Simulation summary

SnSi₅C₆ (P3m1), under biaxial strain of -4.5% in the (0001) plane, other dimensions fixed by GFN1-xTB (tight binding) => calculated minimum direct band gap 2.435 eV
TlRbNiF₄ (I4mm) by PET-OMat-S (machine-learned potential) => C44 8.67 GPa
Co₂ZrWO₈ (Amm2) by HSE06 (remark: not the ground state) => largest atomic spin magnetic moment 2.920 μ_B
Ta₄Al₃C₆ (P6₃/mmc) by MACE-MPA-0 (machine-learned potential) (remark: without LO-TO splitting) => highest Γ-point phonon frequency 874 1/cm
BiI (P6₃/mmc) by PET-OMat-S (machine-learned potential) (remark: doubtful: it includes the strain energy of another functional's geometry) => energy per atom referenced to form 1 in space group C2/m 683.3 meV per atom
cinnabar HgTe, at 0.5 GPa by r2SCAN => cell volume per atom 31.8 Å³ per atom; vs experiment: HgTe (F-43m) at ambient pressure: volume 33.70 Å³/atom (diffraction)
TiSnSe₄ (P3m1), under biaxial strain of -1% in the (0001) plane by LDA => cell volume per atom 22.6 Å³ per atom
Hg₂ZnSe₃ (C2) by r2SCAN+D3(BJ) (remark: doubtful: it includes the strain energy of another functional's geometry) => formation energy -0.37 eV per atom
ScInSe₂Te, freestanding sheet by LDA (remark: doubtful) => ionization energy 5.73 eV
ordered Cd₀.₇₅Zn₀.₂₅Se (Pm), at 8 GPa by PBEsol => unit cell dimension a 6.697 Å, length of lattice vector b 4.031 Å, lattice parameter c 7.059 Å, theoretical density 6.260 g/cc, mean nearest-neighbour (NN) spacing 2.449 Å, minimum first-shell coordination distance d_min of Zn 2.357 Å
AgInSn (F4̄3m) by PET-OMAD-S (machine-learned potential) => cell volume per atom 25.2 Å³ per atom
BaSrHf₂O₆ (P4/mmm), -1% axial strain in the [010] direction by r2SCAN => cell volume per atom 14.2 Å³ per atom
Cu₂GaAlO₄ (P3̄m1) by SevenNet-0 (machine-learned potential) => formation energy -1.73 eV per atom
CuAgCl₂ (P4̄m2), at 2 GPa by MACE-MPA-0 (machine-learned potential) (remark: doubtful: it relaxed to a cell whose proportions differ from the given one's by over 8%) => cell volume per atom 22.6 Å³ per atom
TiWAl6 (P4/mmm), -1.6% biaxial strain in the (001) plane by WC => calculated bandgap energy 0.00 eV
ilmenite-type MnTiO₃, using the ZnTiO₃ cell parameters by r2SCAN => mean nearest-neighbour (NN) spacing 1.912 Å, ⟨dNN⟩ (Mn site, 6-fold coordination) 2.132 Å
ordered InSe₀.₇₅S₀.₂₅, freestanding sheet, in-plane εxx = εyy = +4% by HSE06@PBE => calculated bandgap energy 1.39 eV
La₂NiSiO₆ (P1̄) by PW91 => total magnetic moment per atom 0.20 μB/atom
GeSb2SeTe3, sheet, +1% uniaxial strain along a shortest lattice vector, other dimensions held by PBEsol (remark: doubtful) => ionization energy 5.00 eV
MoWRu₄Co₂ (P6̄m2), under biaxial strain of -1% in the (0001) plane by revPBE => electronic DOS in a window of about ±0.2 eV centered on the Fermi energy 1.106 states/eV per atom, spin polarization near the Fermi level 0.59 %, largest atomic spin magnetic moment 1.364 μ_B
Al₂RuFeO₆ (R3) by MACE-MPA-0 (machine-learned potential) => G_Hill 70.78 GPa, isotropic Young's modulus in the Voigt–Reuss–Hill (VRH) scheme 187.8 GPa, C11 309.4 GPa, C12 155.6 GPa, C13 116.8 GPa, C33 246.8 GPa
half-Heusler YPtBi by PBEsol => lowest optical-branch frequency at the BZ center (negative for an imaginary mode) 116.4 1/cm
MgZnO2 (Cm), Cm order with 50% unlike pairs by PBE+D3(BJ) (remark: doubtful: it includes the strain energy of another functional's geometry) => formation energy -2.07 eV per atom
ordered GaTe₀.₅Se₀.₅ (P6₃mc), under biaxial strain of +1.5% in the (0001) plane by PBE0@PBE (remark: doubtful: the step to a band edge, which was taken from another method's bands, may not hold here) => calculated minimum direct band gap 0.865 eV; vs experiment: GaTe0.5Se0.5 (alloy, monoclinic, C2/m): band gap 1.8 eV (nanostructure, photoluminescence)
BaCdN2C2S2Cl2 (Pm) by HSE06@PBE => calculated bandgap energy 3.60 eV
PbSi₅C₆ (P31m) by PET-OMat-S (machine-learned potential) => C44 130.8 GPa, Poisson's ratio (Voigt–Reuss–Hill average) 0.173, longitudinal sound speed in the polycrystalline material 8.783 km/s, transverse acoustic velocity vT in polycrystalline form 5.524 km/s, Debye characteristic temperature from elastic data 800.3 K
TiCo (Pm3̄m), at 4 GPa by RPBE (remark: doubtful) => electronic DOS in a window of about ±0.2 eV centered on the Fermi energy 0.843 states/eV per atom, spin polarization near the Fermi level 50.60 %, largest atomic spin magnetic moment 0.977 μ_B
GaAlS₃ (Cm) by HSE06@PBE => calculated bandgap energy 2.26 eV
Mg₂ZrGeO₆ (Pmm2) by PW91 => CBM effective mass 0.40 m0
ordered Sn₀.₅Ge₀.₅O₂ (Cmmm), applied [001]–[010] shear of +5.4% by MACE-MPA-0 (machine-learned potential) (remark: without LO-TO splitting) => highest Γ-point phonon frequency 735 1/cm
Te₃O₄ (Pmmm), at 6 GPa by MACE-MPA-0+D3(BJ) (machine-learned potential) => cell volume per atom 19.6 Å³ per atom
LiMg₇ (P6̄m2) by PBEsol => compression modulus 35 GPa